Q: What does GGA-PBEsol give for Fe3CoB4 (C222)?
A: The magnetic moment per atom is 0.51 μ_B/atom.

Task: estimate the PBE+U result for the cobalt indium manganese oxide CoIn2MnO6 (P2_1/c, #14).
Answer: magnetic moment per atom 0.60 μ_B/atom

Experiment gives LaCrGe3 (hexagonal, P63/mmc) a saturation moment per atom of 0.24 μB (magnetization).
Task: estimate the GGA-PBE result for the lanthanum chromium germanide LaCrGe3 (P6_3/mmc, #194) (FM ordering).
Answer: magnetic moment per atom 0.27 μ_B/atom

Task: estimate the HSE result for a freestanding sheet of ferrous chromate (+3% in-plane uniaxial strain perpendicular to the shortest lattice vector).
Answer: magnetic moment per atom 0.67 μ_B/atom

Q: What does GGA-PBE give for Co10NiCu (P3m1) (-0.8% biaxial strain in the (0001) plane) (remark: doubtful)?
A: The magnetic moment per atom is 1.43 μ_B/atom.

Task: estimate the WC result for GdAu2 intermetallic (P6/mmm, #191) (at 3 GPa).
Answer: magnetic moment per atom 2.39 μ_B/atom

Task: estimate the r²SCAN result for VSe2O6 (P2_1/c, #14).
Answer: magnetic moment per atom 0.11 μ_B/atom

Q: What does r²SCAN give for Na2Mn2Si2O7 (Ama2, #40)?
A: The magnetic moment per atom is 0.00 μ_B/atom.

Q: What does HSE give for a freestanding sheet of zirconium vanadium tungsten telluride Zr2VWTe8 (remark: not the ground state; doubtful)?
A: The magnetic moment per atom is 0.12 μ_B/atom.

Task: estimate the GGA-PBEsol result for CdCrSSe (R3m, #160).
Answer: magnetic moment per atom 0.00 μ_B/atom

Task: estimate the GGA-PBE result for Ti2Nb2Co5Ni (P4/mmm) (+1.5% uniaxial strain along [110], other dimensions held).
Answer: magnetic moment per atom 0.41 μ_B/atom

Task: estimate the GGA-PBE result for the magnesium copper oxide MgCu5O6 (P3m1, #156).
Answer: magnetic moment per atom 0.14 μ_B/atom

Q: What does GGA-PBEsol give for the iron palladium boride FePdB2 (Amm2, #38)?
A: The magnetic moment per atom is 0.36 μ_B/atom.

Q: What does r²SCAN give for the strontium ruthenium cobalt oxide Sr3Ru2CoO9 (P-1, #2)?
A: The magnetic moment per atom is 0.27 μ_B/atom.

Task: estimate the GGA-PBEsol result for CoPtAl2 intermetallic (Fm-3m, #225) (constrained to the CoNiAl2 lattice).
Answer: magnetic moment per atom 0.22 μ_B/atom

Task: estimate the LDA result for Sn2SbVO6 (Pmm2, #25) (constrained to the Sn2SbNbO6 lattice).
Answer: magnetic moment per atom 0.05 μ_B/atom